Simulation summary

## SrCuMn2O6 (No. 65)
r2SCAN+U results
volume per atom: 11 A^3/atom

## YAcPdSe2S (Cmcm)
DFT-r2SCAN results
volume per atom: 24 A^3/atom

## Hf2TaWNi4 (No. 123)
DFT-r2SCAN results
volume per atom: 15 A^3/atom

## CoSeBr (No. 59)
r2SCAN+rVV10 results
volume per atom: 21 A^3/atom

## BaFeO2F (No. 20)
DFT-PBE results
volume per atom: 17 A^3/atom

## SrAcVTcO6 (No. 11)
DFT-r2SCAN results
volume per atom: 12 A^3/atom

## SrMnCuAs2 (No. 119)
DFT-r2SCAN results
volume per atom: 21 A^3/atom

## GaAlSb2Se6 (No. 31)
r2SCAN+D3 results
volume per atom: 26 A^3/atom

## Li2BaHfGe2O8 (No. 147)
DFT-HSE06 results
volume per atom: 12 A^3/atom

## ZnNi3CoO4(PO4) (No. 8)
DFT-r2SCAN results
volume per atom: 10 A^3/atom

## Ac2MgO4 (I4/mmm)
DFT-r2SCAN results
volume per atom: 16 A^3/atom

## Hg3Al2Cl8 (No. 2)
r2SCAN+D4 results
volume per atom: 27 A^3/atom
measured: Hg3Al2Cl8 (P21/c): volume 28.89 Å³/atom (diffraction)

## Ti2AlN (P63/mmc)
r2SCAN+rVV10 results
volume per atom: 13 A^3/atom

## NaCaAgC4 (No. 160)
DFT-r2SCAN results
volume per atom: 22 A^3/atom

## CeCo3Ni2 (P6/mmm)
DFT-r2SCAN results
volume per atom: 14 A^3/atom

## SrIr2P2 (No. 152)
DFT-r2SCAN results
volume per atom: 19 A^3/atom